KCuH3 [I4/mcm], +2.4% strain applied along the [110] axis by DFT (r2SCAN) (remark: doubtful) → theoretical band gap 0.6 eV
Ag3SnP7 [P21/m] by HSE06@PBE → theoretical band gap 1.1 eV
MgCdHf2O6 [R3] by GLLB-SC → theoretical band gap 6.2 eV
titanium orthosilicate [Cmmm] by GLLB-SC → theoretical band gap 2.9 eV
AlB5N6 [R3], pressurized to 4 GPa by GFN1-xTB (tight binding) → theoretical band gap 5.4 eV
alpha-Si3N4 [P31c], +1% biaxial strain in the (11-20) plane, other dimensions held by DFT (PBEsol) → theoretical band gap 4.6 eV [expt.: unstrained Si3N4 (P31c): optical gap = 5.6 eV (powder, diffuse reflectance edge)]
HfZrSi2O8 [I-4m2], +0.8% biaxial strain parallel to (001) by DFT (PBE) → theoretical band gap 4.6 eV
Co2Pd [P4/mmm], on the lattice of Co2Cu by WC → theoretical band gap 0.0 eV
platinum(IV) sulfide, ultrathin sheet by DFT (r2SCAN) → theoretical band gap 2.0 eV
Ag2Se [Pn-3m] by PBE+D3 → theoretical band gap 1.4 eV [expt.: Ag2Se (P212121): band gap = 0.08 eV (293 K)]
Mg14AlGa [Amm2], strained +3% in shear between [100] and [001] by DFT (PBEsol) → theoretical band gap 0.0 eV
Cd3ZnI8, ultrathin sheet by HSE06@PBE → theoretical band gap 3.2 eV
Zr2CoNiSi4 [Pm], +1.5% biaxial strain parallel to (001) by DFT (LDA) → theoretical band gap 0.0 eV
Ge3SiO8 [C2/m] by DFT (PBEsol) → theoretical band gap 2.2 eV
Mg2SnSiO6 [R3], constrained to the Mg2GeSiO6 lattice by RPBE → theoretical band gap 4.0 eV
AuInAs2 [P4/mmm] by PW91 → theoretical band gap 0.0 eV
LiLaSnP2 [Pmmm], constrained to the LiLaPbP2 lattice by DFT (PBEsol) → theoretical band gap 0.0 eV
PbCdSTe [P4/mmm] by DFT (PBE) → theoretical band gap 0.0 eV
ZrSi2N4 [I-42d] by RPBE → theoretical band gap 2.7 eV
La2ScTiO6 [P4/mmm], at 2 GPa by RPBE → theoretical band gap 0.0 eV
hexagonal vanadium disilicide, under uniaxial strain of -4.5% in the [11-20] direction, other dimensions fixed by DFT (PBE) → theoretical band gap 0.0 eV [expt.: unstrained VSi2 (P6222): band gap = 0 eV (a metal, no gap)]
SbNiO3 [R3] by DFT (r2SCAN) → theoretical band gap 1.6 eV
AlB2P3 [R32] by PBE+D3 → theoretical band gap 0.0 eV
L21 Co2MnSi, strained +6.75% in shear between [110] and [001] by DFT (PBE) → theoretical band gap 0.0 eV [expt.: unstrained Co2MnSi (full-Heusler, Fm-3m): band gap = 0 eV (metallic, no gap)]
GaAl4P5 [Imm2] by DFT (PBE) → theoretical band gap 1.6 eV
W3MoS4Te4 [Pm], +2% uniaxial strain along [010] by r²SCAN+rVV10 → theoretical band gap 0.0 eV
Mg2SSe [P-4m2], -0.5% strain applied along the [110] axis by PW91 → theoretical band gap 2.8 eV
MgZn3O4 [P3m1], +1.2% biaxial strain parallel to (11-20) by PBE0@PBE → theoretical band gap 3.7 eV [expt.: MgZn3O4 (alloy, P63mc): band gap = 3.83 eV (film, optical absorption)]
CrN [I4/mmm], +2.25% shear strain between [110] and [001] by DFT (LDA) → theoretical band gap 0.0 eV
Ge3SSeTe [P3m1] by DFT (LDA) → theoretical band gap 0.4 eV
ScGaAl2N4 [P3m1], -1.5% biaxial strain parallel to (0001) by DFT (PBEsol) → theoretical band gap 2.7 eV
ZrHfSi2 [P21/m] by DFT (PBE) → theoretical band gap 0.0 eV